Sr4IrO6 in R-3c, #167 / GGA-PBEsol / volume 14.5 Å³ per atom [measured: volume = 14.79 Å³/atom (diffraction)]
Al8C2S3O5 in P1, #1 / r²SCAN / volume 14.5 Å³ per atom
Ga5N4As in R3m, #160, N-site C (C_N) (site 2 of 4), 1 of 16 replaced / r2SCAN+SOC (remark: doubtful) / substitution energy 1.17 eV
Sc6As2P3S in P-1, #2, Sc-site Zr (Zr_Sc) (next to 1 As, 3 P and 2 S), 1 of 18 replaced / N12 / density of states within about 0.4 eV of the Fermi level 0.259 states/eV per atom
Ca2Cu3Ge in P63/mmc, #194 / PET-MAD-S 1.6 (machine-learned potential) / energy of formation -0.28 eV per atom
Nb2Mn3Pt in R-3m, #166, Pt-site Pd (Pd_Pt), 1 of 4 replaced / HSEsol / density of states within about 0.4 eV of the Fermi level 0.551 states/eV per atom
elemental gallium-III in I4/mmm, #139 / r2SCAN+D3(BJ) / volume 17.4 Å³ per atom [measured: Ga (Cmcm): volume = 18.68 Å³/atom (257 K, diffraction)]
ZnCd4S5 in I-4, #82 / r²SCAN / median energy of the optical transitions 6.272 eV
Co4PtAl5 in P4/mmm, #123, neutral missing Co atom (v_Co) (site 2 of 2), 40 atoms/cell / BLYP / density of states within about 0.4 eV of the Fermi level 0.428 states/eV per atom
Ca8BiSbTe4Br2 in C222 / PET-MAD-S 1.6+D3(BJ) (machine-learned potential) / bulk modulus 37 GPa
Pd5Au2Zn2 in C2/m, #12 / r2SCAN+SOC / energy of formation -0.32 eV per atom
CaPS3 in C2/m, #12 / MS-B86bl / onset of strong absorption (10 per μm) 4.144 eV / reflectance at 589 nm 16.28 % / refractive index at 589 nm 2.353 / extinction coefficient at 589 nm 0.000 / refractive index at 193 nm 2.081 / extinction coefficient at 193 nm 1.494
ferric fluoride (FeF3) in I41/amd, #141, Fe-site Zn (Zn_Fe), 1 of 8 replaced / GGA-PBEsol (remark: doubtful: the moment doesn't fit the electron count, so bands are partly filled on this k-mesh) / net spin moment of the cell 4.698 μB / largest spin moment on one atom 3.953 μB
Pd2AsTe(0 1 0) slab in P21/c, #14, film thickness 16.1 Å / HSE / work function 5.11 eV
MoWPt4Ni3 in Cm, #8 / MACE-MPA-0 (machine-learned potential) / bulk modulus 279 GPa
NiAu2Zn2, (001) film, ~11 Å thick, indexed on the ordered crystal's axes, outermost Zn replaced by Cu / MS-B86bl / density of states within about 0.2 eV of the Fermi level 0.413 states/eV per atom
Ir3Ni(1 0 0) slab in I4/mmm, #139, film thickness 3.7 Å / r²SCAN / density of states within about 0.2 eV of the Fermi level 1.822 states/eV per atom
TaNbCAs in P-3m1, #164, As-site Ge (Ge_As), 1 of 8 replaced / r²SCAN / lattice constant a 3.332 Å / lattice constant c 11.88 Å / mean distance from the doped site to its 6 nearest neighbours 2.671 Å / change in volume per atom -0.080 %
Cr4FeIr4 in Imm2, #44 / GGA-PBEsol / bulk modulus 328 GPa
Zr2TaSiC4 in P3m1, (11-20) surface, 5.1 Å film / GGA-PBEsol (remark: doubtful: this method may have relaxed the cell to another structure than the given one) / density of states within about 0.2 eV of the Fermi level 0.359 states/eV per atom
PuIn(1 1 0) slab in P4/mmm, #123, film thickness 8.8 Å / GGA-PBEsol / work function 3.62 eV
SrNb6Sn6 in P6/mmm, #191, neutral Nb-on-Sn antisite (Nb_Sn) (site 3 of 3), 26-atom cell, chemical potentials of the pure elements / LDA (remark: doubtful: it includes the strain energy of another functional's geometry) / defect formation energy 2.44 eV
Al3B2P4As(0 1 0) slab in Cm, #8, film thickness 7.1 Å / r²SCAN (remark: doubtful: the cell isn't fully relaxed) / ionization potential 5.60 eV
Cd2Hg3STe4 in Cm, (010) surface, 9.0 Å film / r2SCAN+D4 / ionization potential 5.42 eV